[MN15-L] aluminum monotelluride (Fm-3m): calculated energy gap = 0.00 eV
[mBJ] Sr2MgZnP2F2 (P-4m2), 1 + 1 superlattice: hole effective mass (harmonic mean over directions) = 0.689 m_0, median photon energy of the optical transitions = 5.391 eV
[PET-OMat-S (machine-learned potential)] CoPt2 (I4/mmm): ΔEf = -0.11 eV atom⁻¹
[PBEsol] ordered Sn0.5Ge0.5S2 (P2221), 2/2 superlattice: arithmetic mean of the Voigt and Reuss shear moduli = 10.76 GPa, Hill-averaged Young's modulus = 26.76 GPa, νH = 0.244, polycrystalline longitudinal elastic wave velocity vl = 3.021 km s⁻¹, isotropic aggregate VS = 1.758 km s⁻¹, elastic Debye temperature θD = 197.5 K
[r2SCAN] tin diselenide (I-42d): volume = 32.4 Å³ per atom; vs experimental value: SnSe2 (P-3m1): volume = 25.64 Å³/atom (diffraction)
[LDA] Hf2RuRh (P4/mmm), 1/1 superlattice: volume = 16.3 Å³ per atom
[r2SCAN] ordered Sc0.5Ga0.5N (Pmc21) (remark: doubtful): hole effective mass (harmonic mean over directions) = 3.268 m_0
[r2SCAN] Ta2Mo2CoIrRh2 (Pmmm), 1 + 1 superlattice: ρ = 14.30 g/cc, avg. NN distance rNN = 2.717 Å, lattice parameter along the a axis = 3.883 Å, cell parameter along the b axis = 3.936 Å, cell length c = 7.681 Å, Ir–neighbour distance averaged over the 12 closest atoms = 2.767 Å
[r2SCAN] ordered RbCuS0.5Se0.5 (Amm2): electron effective mass m* = 0.39 m_0
[PBEsol] indium vanadate (Cmcm) (remark: doubtful): hole effective mass (harmonic mean over directions) = 1.385 m_0
[MS2] SrY2S4 (P2/m): hole effective mass (harmonic mean over directions) = 0.889 m_0
[PBEsol] HfCrCu6 (P4/mmm), 1 + 1 superlattice: ΔEf = 0.19 eV atom⁻¹
[LDA] TiTa (Pmmn): calculated energy gap = 0.00 eV
[PET-OMat-S (machine-learned potential)] Cr5Ge (Cmmm): volume = 11.9 Å³ per atom
[PBEsol] ordered Cr2Mn3Al0.5In0.5 (P4/mmm), 1/1 superlattice: electronic DOS in a window of about ±0.4 eV centered on the Fermi energy = 0.968 states/eV per atom
[HSE06] KInSb (C2/m): ΔEf = -0.44 eV atom⁻¹
[r2SCAN] Ti2Co4IrPt (P4/mmm), 1/1 superlattice: ΔEf = -0.39 eV atom⁻¹
[LDA] Fe3Ir (P63/mmc) (remark: doubtful: it includes the strain energy of another functional's geometry): ΔEf = -0.17 eV atom⁻¹
[MACE-MPA-0 (machine-learned potential)] yttrium diselenide (Immm): ΔEf = -1.55 eV atom⁻¹
[r2SCAN] FeCoC (P21212), 2/2 superlattice (remark: doubtful: it includes the strain energy of another functional's geometry): ΔEf = 0.22 eV atom⁻¹
[optB88-vdW] vanadium diselenide (R3m): calculated energy gap = 0.00 eV
[r2SCAN] Sr2FeCuO4 (Amm2), 1/1 superlattice: ΔEf = -2.06 eV atom⁻¹
[HSE06] ordered NaSrZn0.5Hg0.5Bi (P-4m2), 3/3 superlattice: electron effective mass m* = 0.18 m_0
[LDA] B2AsP (P-4m2), 1 + 1 superlattice: calculated energy gap = 0.93 eV
[MACE-MPA-0 (machine-learned potential)] Ti2W4MnCo (P-4m2), 1/1 superlattice: ΔEf = -0.09 eV atom⁻¹
[N12-SX] HfBiTe, two-dimensional (2D) nanosheet, parallel bilayer, Te-on-Hf stacking: electronic DOS in a window of about ±0.2 eV centered on the Fermi energy = 0.356 states/eV per atom
[PBEsol] Fe2CoNi (Pmmm): total magnetic moment per atom = 1.83 μB per atom
[optB88-vdW] CaZnP (C2/m) (remark: doubtful: it includes the strain energy of another functional's geometry): ΔEf = -0.86 eV atom⁻¹
[PET-MAD-S 1.6+D3(BJ) (machine-learned potential)] Rb2HfF4Br2 (C2/m): bulk modulus K = 18 GPa
[HSE06] AlGaTe3 (Imm2), 1/1 superlattice: median photon energy of the optical transitions = 5.365 eV
[r2SCAN+D3(BJ)-ATM] AuIn2Sn2Sb (P2/m), 1/1 superlattice: ΔEf = -0.02 eV atom⁻¹
[PBEsol+DMFT] Cu2AuGaS4 (I-42m): highest long-lived on-site d-electron moment in the paramagnetic (PM) phase = 0.020 μB, largest instantaneous d-shell magnetic moment = 0.419 μB, quasiparticle mass enhancement factor m*/mb = 1.007